LDA gives chalcopyrite copper gallium selenide a volume per atom of 20.8 Å3/atom. In the lab, it shows a volume of 21.76 Å³/atom (293 K, diffraction).

r²SCAN+D3 predicts that PbCu2O2 in C2/c has a lattice parameter along the a axis of 8.072 Å, a cell length b of 8.220 Å, a lattice constant c of 6.021 Å and a lattice angle β of 132.92 °. In experiments on it, a = 8.223, b = 8.289, c = 6.015 Å (diffraction, on the paper's own axes).

PBE0 gives rock-salt lithium hydride a highest zone-center phonon frequency with LO-TO splitting of 1130 cm-1 and a zone-centre longitudinal optic mode frequency of 1130 cm-1. When it is measured, the zone-centre LO phonon is 1129 cm⁻¹ (6Li isotope, infrared reflectivity).

RPA predicts that galena (lead(II) sulfide) (r2SCAN+rVV10 optimized structure) has a compression modulus of 64 GPa. Measurements on it find a bulk modulus of 52.9 GPa.

MS2 gives caesium carbonate in #14 a ΔEf of -1.77 eV/atom. Experiment gives it a formation enthalpy of -1139.7 kJ/mol, or -1.9687 eV/atom (298 K).

r²SCAN+D3 gives thallous oxide in #166 a ΔEf of -0.67 eV/atom. Measurements on it find a formation enthalpy of -43.18 kcal/mol, or -0.6242 eV/atom (298 K).

rev-vdW-DF2 gives iron digermanide in #140 (remark: in its own antiferromagnetic order) a magnetization M of 0.00 μ_B/atom.

r²SCAN predicts that Ba3O13V4 in #15 has an ε_inf of 3.32.

r²SCAN+D3 predicts that TiOCl in Pmmn has a local spin moment on Ti of 0.64 μB.

B3LYP predicts that beta-iron monoboride has a local spin moment on Fe of 2.88 μB. Experiment gives it an ordered moment of 1.1 μB (for Fe, 4 K, magnetisation).

PBEsol with its own U and V gives Fe2BP3O12 in P63/m (on the r2SCAN+U structure) a local spin moment on Fe of 3.94 μB.

RPBE predicts that wurtzite CdS in P63mc has an ε_inf of 5.88. In the lab, it shows an electronic permittivity of 5.4 (wurtzite).

GGA-PBE gives Sr2PbO4-type cadmium orthostannate a ΔEf of -1.31 eV/atom.

HSE gives Fe2Ge3 in P-4c2 a lattice parameter along the a axis of 5.725 Å and a lattice constant c of 9.111 Å. When it is measured, a = 5.599, c = 8.953 Å (single crystal, 298 K, single-crystal X-ray diffraction).

HSEsol predicts that kotoite-type magnesium orthoborate has a calculated band gap of 7.33 eV.

PBE+U gives thortveitite-type manganese(II) pyrophosphate an ε_inf of 3.10.

r²SCANh predicts that CoLi3MnNiO6 in #5 has a calculated band gap of 2.91 eV.

rVV10 predicts that pyrite-type MnTe2 in Pa-3 has a local spin moment on Mn of 3.42 μB. In the lab, it shows an ordered moment of 4.28 μB (for Mn, 4 K, neutron diffraction).

GGA-PBE predicts that rhombohedral chromium(III) bromide (remark: the highest of several in any direction) has a zone-centre longitudinal optic mode frequency of 295 cm-1.

r²SCAN+D3 predicts that rhombohedral bismuth iodide has a lattice parameter along the a axis of 7.584 Å and a lattice constant c of 20.999 Å. Measurements on BiI3 (R-3) find a = 7.525, c = 20.703 Å (trigonal layered).

revPBE predicts that calcite-type ferric borate (remark: in its own antiferromagnetic order) has a magnetization M of 0.00 μ_B/atom.

r²SCAN+rVV10 gives potassium tetraborate in #2 a volume per atom of 11.7 Å3/atom. When it is measured, the volume is 11.92 Å³/atom (diffraction).

r²SCAN predicts that chalcopyrite silver gallium telluride has a calculated band gap of 0.74 eV. Experimentally, it has a band gap of 1.35 eV (chalcopyrite).

AM05 predicts that B2 ZrRu in Pm-3m has a lattice parameter along the a axis of 3.229 Å. In experiments on it, a = 3.25 Å (CsCl type).